DFT results

According to GW (G0W0@PBE), RbLiMgF4 [P4/mmm] (at 4 GPa) has a calculated smallest direct gap of 9.626 eV.
According to HSE06@PBE, Ga5AlP6 [Cm] (+1.5% biaxial strain in the (001) plane) has a calculated smallest direct gap of 2.062 eV.
According to PBEsol, LuF3 [No. 165] (uniaxially strained by +3.6% along [0001]) has a calculated smallest direct gap of 7.856 eV.
At the GLLB-SC level, SbI3 [No. 173] (uniaxially strained by -1.2% along [11-20]) shows a calculated smallest direct gap of 2.959 eV. Experimentally, unstrained SbI3 (R-3) has a band gap of 2.2 eV.
According to GW (G0W0@PBE), ordered Ge0.5Si0.5O2 [No. 65] (under 6 GPa) has a calculated smallest direct gap of 5.450 eV.
According to B3LYP, ordered MoS0.5SeTe0.5 [No. 156] (uniaxially strained by -0.75% along [0001]) has a calculated smallest direct gap of 1.617 eV.
At the GW (G0W0@PBE) level, cubic perovskite RbTaO3 shows a calculated smallest direct gap of 3.526 eV.
According to B3LYP, Ru4GeSi3 [R3] (remark: doubtful: the step to a band edge, which was taken from another method's bands, may not hold here) has a calculated smallest direct gap of 1.190 eV.
According to r2SCAN, HfSnSi2O8 [I-4m2] (+1.5% shear strain between [100] and [001]) has a calculated smallest direct gap of 3.307 eV.
At the HSE06@PBE level, a two-dimensional structure of ordered WS1.5Se0.5 shows a calculated smallest direct gap of 2.447 eV.
According to HSE06, ordered ZnS0.2Se0.4Te0.4 [No. 160] has a calculated smallest direct gap of 1.413 eV.
According to mBJ, HfO2 [No. 137] has a calculated smallest direct gap of 6.537 eV. Measurements on HfO2 (phase not stated) find a smallest direct gap of 5.9 eV.
According to PBEsol, ordered Hf0.4Zr0.6O2 [No. 139] (under biaxial strain of +2% in the (001) plane) has a calculated smallest direct gap of 3.099 eV.
At the PBE level, KPS3 [No. 12] shows a calculated smallest direct gap of 1.853 eV.
According to PBE0, ordered In0.75Ga0.25Te0.25Se0.75 [No. 156] (uniaxially strained by +2% along [11-20]) has a calculated smallest direct gap of 1.494 eV.
At the PBE0@PBE level, double perovskite Ba2MgWO6 [No. 225] (under uniaxial strain of -4.5% in the [001] direction, other dimensions fixed) shows a calculated smallest direct gap of 5.427 eV.
According to GW (G0W0@PBE), ordered Mg0.5Zn0.5O [No. 156] has a calculated smallest direct gap of 3.411 eV. Experimentally, Mg0.5Zn0.5O (alloy, P63mc) has a band gap of 4.5 eV (film).
At the PBEsol level, Ti3N2O3 [No. 8] (under biaxial strain of +1% in the (010) plane) shows a calculated smallest direct gap of 1.667 eV.
At the PBEsol level, LiLaV2O7 [No. 119] shows a calculated smallest direct gap of 0.496 eV.
According to HSE06, a sheet of ScSbSe2Te (+2% biaxial strain in its plane) has a calculated smallest direct gap of 1.134 eV.
At the GW (G0W0@LDA) level, ordered In0.5Al0.5Sb [No. 115] (under 4 GPa) shows a calculated smallest direct gap of 1.575 eV.
At the HSEsol level, clinoenstatite (MgSiO3) [No. 14] shows a calculated smallest direct gap of 6.613 eV. Measurements on MgSiO3 (enstatite, Pbca) find a band gap of 8.8 eV (300 K, normal-incidence specular reflectance).
According to PBE, ordered CdSe0.5Te0.5 [No. 156] (under biaxial strain of +3% in the (0001) plane) has a calculated smallest direct gap of 0.253 eV.
At the PBEsol level, ScAl3O6 [R3] (on the lattice of GaAl3O6) shows a calculated smallest direct gap of 5.479 eV.
According to SCAN, GaAl3PAs3 [Cm] (+0.8% uniaxial strain along [010]) has a calculated smallest direct gap of 1.746 eV.
At the GW (G0W0@LDA) level, h-BN (+2.25% [11-20]/[1-100] shear strain) shows a calculated smallest direct gap of 5.018 eV. As measured, BN (hexagonal layered, P63/mmc) has a smallest direct gap of 6.36 eV (film, 300 K, photocurrent excitation spectroscopy).
According to r2SCAN+SOC, Sr2ZrSnO6 [No. 225] has a calculated smallest direct gap of 5.012 eV.
At the revPBE level, B2AlP2Sb [No. 156] (at the lattice parameters of B2AlP2As) shows a calculated smallest direct gap of 1.262 eV.
According to HSE06@PBE, CdZn2Te3 [C2221] (+1.5% biaxial strain in the (100) plane) has a calculated smallest direct gap of 1.637 eV.
At the HSE06 level, a two-dimensional structure of ScTeCl (at the lattice parameters of GaTeCl) shows a calculated smallest direct gap of 2.884 eV.
According to HSE06@PBE, Al3P2As [No. 21] (under biaxial strain of +0.8% in the (001) plane) has a calculated smallest direct gap of 2.104 eV.
At the GW (G0W0@PBE) level, SiCO4 [No. 65] (under 4 GPa) shows a calculated smallest direct gap of 3.883 eV.